Simulation summary

formula, space group, case, theory, calculated band gap [eV], expt.
ordered Ga0.25Al0.75As, "Cm, monoclinic", -, DFT-LDA, 1.0, "Ga0.25Al0.75As (alloy, F-43m): band gap = 2.0 eV (300 K, indirect, Schottky barrier photoresponse)"
ordered W0.8Mo0.2(0 1 0) slab, "Fmmm, orthorhombic", 4.5 Å film, GGA-PBE, 0.0, -
zinc-blende GaP(1 1 0) slab, "F-43m, cubic", 11.5 Å film, HSE06@PBE, 1.8, "bulk GaP (zinc blende, F-43m): band gap = 2.34 eV (10 K)"
KSb2(0 1 0) slab, "C2/m, monoclinic", 6.3 Å film, HSE06@PBE, 0.2, -
NbMo2S3Se3, "Cm, monoclinic", "two-dimensional structure, 2 layers", DFT-LDA, 0.0, -
Bi3SbTe6, "Cm, monoclinic", "two-dimensional structure, 2 layers", HSE06@PBE, 0.8, -
Cu8O2SeS, "F-43m, cubic", -, r²SCAN+D4, 1.5, -
Au3CuBi2In2Sn, P3m1, -, GGA-PBE, 0.0, -
CdZnSe2, R3m, "(11-20) surface, 8.4 Å film", HSE06@PBE, 2.4, "bulk CdZnSe2 (alloy, F-43m): band gap = 2.1 eV (experimental value quoted from Adachi's 2009 compilation)"
Sb2Se2Te, "C2/m, monoclinic", -, r²SCAN+rVV10, 0.5, -
HfO2(1 0 0) slab, "P4_2/nmc, tetragonal", 8.9 Å film, HSE06@PBE, 4.9, bulk HfO2 (phase not stated): band gap = 6.0 eV
TaNbO5, "C2/m, monoclinic", -, GGA-PBEsol, 1.8, -